2H-MoSSe [P63mc], I substituting for Se (I(Se)), 12.5% I-doped, under +1.5% (0001) epitaxial strain | PBE+D3(BJ) | calculated largest energy gap near the Fermi level 0.317 eV | calculated HOMO-LUMO energy gap ΔE_HL 0.000 eV; vs observed: MoSSe (P3m1): band gap 1.96 eV (film, 1 layer, 13 K, scanning tunnelling spectroscopy)
CV2 [P-3m1], (10-10) facet, thickness t = 7.5 Å | PBE | DOS within ~0.2 eV of E_F 1.011 states/eV per atom
hafnium titanium vanadium oxide HfTi2VO8 [Pm], Fe substituting for Ti (Fe(Ti)) (site 2 of 2), 1 out of 4 | PBEsol (remark: doubtful: the moment doesn't fit the electron count, so bands are partly filled on this k-mesh) | M_tot per cell 5.839 μB | largest single-site spin moment (m_max) 3.855 μB
B4N3P [Cm] | PBEsol | lattice parameter a 5.980 Å | lattice constant b 2.565 Å | c-axis lattice parameter 9.259 Å
platinum nickel germanide PtNiGe2 [P21/m], (010) facet, thickness t = 5.4 Å | PBEsol | surface energy per unit area 1.52 J m-2
delta-TiH2 [Fm-3m] | WC | DOS within ~0.2 eV of E_F 0.579 states/eV per atom | Fermi-surface average of v_F 1.916 10⁵ m/s
rubidium strontium chloride RbSrCl3 [P4/mbm] | r2SCAN | heat of formation -2.57 eV atom⁻¹
Ga5As4Sb [Imm2], (100) surface, 8.2 Å film | HSE06@PBE | calculated band gap E_g 1.49 eV
indium gallium aluminum antimonide InGa2Al2Sb5 [R3m] | PBEsol | wavenumber of the lowest-lying optical phonon at the Brillouin zone centre (negative if imaginary) 27.23 cm-1
TiSiC2 [P63mc], (11-20) facet, thickness t = 4.8 Å | PBE | IP 4.46 eV
Ge2Si3C3Sn2 [P3m1], P substituting for C (site 1 of 3), 1 in 9 | PBEsol | DOS within ~0.4 eV of E_F 0.125 states/eV per atom
Nb5C2N3 [P-6m2] | MACE-MPA-0 (machine-learned potential) | elastic constant C44 82.01 GPa | Poisson's ratio ν_H in the Hill approximation 0.347
Li3As [P6/mmm], (11-20) surface, 9.0 Å film | PBEsol (remark: doubtful: it includes the strain energy of another functional's geometry) | surface energy per unit area 0.53 J m-2
cobalt nickel silicide CoNiSi4 [P4/mmm], neutral Co vacancy (V(Co)), 24-atom supercell, referenced to the pure elements | MACE-MPA-0 (machine-learned potential) | formation energy E_f 3.09 eV
anti-CdI2-type Ti2O [P-3m1], (10-10) facet, thickness t = 10.2 Å | PBEsol | mean NN distance 2.053 Å | geometric slab thickness excluding atomic radii 8.955 Å | shortest interatomic contact 1.980 Å
Mo3S5Se [Cm] | HSE06@PBE | calculated smallest direct gap 1.962 eV
rhenium molybdenum oxide ReMoO6 [P4mm], vanadium substituting for Mo, 1 out of 4 | PBEsol | DOS within ~0.4 eV of E_F 0.158 states/eV per atom
chromium tin oxide CrSnO4 [Cmmm], (100) facet, thickness t = 9.8 Å | PET-OMat-S (machine-learned potential) | surface energy per unit area 1.02 J m-2
potassium nickel selenide KNi2Se2 [I4/mmm] | PBEsol | volume 19.2 Å³/atom; vs observed: volume 20.49 Å³/atom (300 K, diffraction)
SnGeSi6O16 [C2/m] | r2SCAN | volume 8.5 Å³/atom
m-ZrO2 | PBEsol | lattice parameter a 5.131 Å | lattice constant b 5.215 Å | c-axis lattice parameter 5.297 Å; vs observed: a = 5.147, b = 5.205, c = 5.319 Å (powder XRD, on the paper's own axes)
Mn-Fe-Rh compound MnFeRh2 [Fm-3m] | PBEsol (remark: doubtful) | heat of formation -0.01 eV atom⁻¹
GaAl2PAs2 [Imm2] | PBE | volume 22.6 Å³/atom
iron nickel phosphide FeNiP4 [P2/m], (110) facet, thickness t = 10.0 Å | r2SCAN (remark: doubtful) | vacuum work function 5.16 eV
β-InSe [P63/mmc], sheet, 2 layers | r²SCANh+D4 | IP 6.20 eV
strontium calcium silicide SrCaSi [Pnma], (010) facet, thickness t = 9.8 Å | MACE-MPA-0 (machine-learned potential) | surface energy per unit area 0.65 J m-2
8H-ZnS, Cl substituting for S (Cl(S)) (site 1 of 4), 1 out of 24 | LDA (remark: doubtful: it includes the strain energy of another functional's geometry) | substitutional energy 1.85 eV
WReO6 [P4/mmm], V substituting for W, 1 in 4 | PBEsol (remark: doubtful) | substitutional energy 1.00 eV
Pb3Cd2S3Te2 [R3m], (11-20) facet, thickness t = 8.4 Å | PBEsol | calculated smallest direct gap 1.038 eV
cadmium magnesium telluride CdMgTe2 [P3m1], (11-20) facet, thickness t = 7.0 Å | PBE | CBM depth below vacuum 3.52 eV
LiSbSe2 [P21/m], (010) facet, thickness t = 11.5 Å | HSE06@PBE | calculated smallest direct gap 0.897 eV
SbGaSe2Te [R3m], two-dimensional (2D) nanosheet, 2L | PBE+D3(BJ) | energy of cleavage 0.51 J m-2